Computed values

Ag2Cu2TeO6, (010) surface slab, thickness t ≈ 9 Å (ordered-cell indices), Zn substitution at the outermost Cu sites
functional: r2SCAN meta-GGA
maximum site-projected spin moment: 0.620 μ_B

ordered InP0.75Sb0.25 (space group #25), v_Sb⁰, 32-atom host supercell
functional: HSE06 hybrid DFT
remark: doubtful: the result may have an error that comes from the set-up or the analysis
maximum site-projected spin moment: 0.073 μ_B

Ni2PtF8, (001) surface slab, thickness t ≈ 8 Å (ordered-cell indices), Br substitution at the outermost F sites
functional: EV93
maximum site-projected spin moment: 1.712 μ_B

L10 NiPt
functional: vdW-DF-cx+SOC
remark: doubtful: the run may have ended in a false, metastable or unconverged electronic or spin state
maximum site-projected spin moment: 0.564 μ_B
expt.: Ni0.5Pt0.5 (alloy, Fm-3m): ordered moment 0.28 μB (for Ni, magnetic diffuse neutron scattering)

Li3NpO4 (space group Fmmm)
functional: SCAN+rVV10
maximum site-projected spin moment: 2.106 μ_B

Fe3GaSn2 (space group #191)
functional: HSE06 hybrid DFT
remark: doubtful
maximum site-projected spin moment: 2.831 μ_B

TiIr2RhAl4 (space group #166), (11-20)-oriented surface, film 8.5 angstroms in thickness
functional: HISS
remark: not the ground state; doubtful
maximum site-projected spin moment: 0.863 μ_B

BaInCrF6 (space group #156), v_Cr⁰, 54-atom host supercell
functional: DD-r2SCANH
maximum site-projected spin moment: 2.888 μ_B